Calculated properties

1. Bi2PbSe4, 2D form, uniaxially strained in-plane by +3%, normal to a shortest lattice vector, remaining dimensions unchanged: HSE06@PBE electron affinity 5.10 eV
2. trigonal Al4CN3Ti8 (P-3m1, #164), ε_biax = +1% in the (0001) plane: DFT (PBEsol) mean atomic volume 13.2 A^3/atom
3. trigonal NTaTi (P31m, #157): PET-OMAD-S (machine-learned potential) K0 225 GPa
4. TaVSe5 (Pm): DFT (PBE) total magnetic moment per atom 0.10 μB per atom
5. monoclinic KNiO3Rb2 (P21/c, #14): PBE+U mean atomic volume 19.8 A^3/atom
6. L10 FePt: r2SCAN meta-GGA N(E) within ~0.2 eV of EF 0.612 states/eV per atom, mean Fermi speed 5.361 10⁵ m/s, spin polarization ratio near the Fermi energy -54.66 %, largest on-site spin moment 3.238 μB; vs observed: ordered moment = 2.8 μB (for Fe, by neutron diffraction, on a bulk sample)
7. tetragonal As2LaNi4 (P42/mnm, #136): DFT (PBE) largest on-site spin moment 0.000 μB
8. tetragonal AlN2Sc (P4/mmm, #123), ε_biax = -1.2% in the (100) plane: revPBE mean atomic volume 10.1 A^3/atom
9. rhombohedral Al2N5Sc2Y (R3m, #160): MACE-MPA-0 (machine-learned potential) mean atomic volume 10.9 A^3/atom
10. antifluorite Na2S (Fm-3m, #225): PBE+D4 mean atomic volume 23.0 A^3/atom; vs observed: volume = 23.39 Å³/atom (diffraction)
11. orthorhombic In3P2Sb (C222, #21): PET-OMAD-S (machine-learned potential) mean atomic volume 28.2 A^3/atom
12. cubic Co4N (P-43m, #215): DFT (PBE) (remark: doubtful) N(E) within ~0.2 eV of EF 1.174 states/eV per atom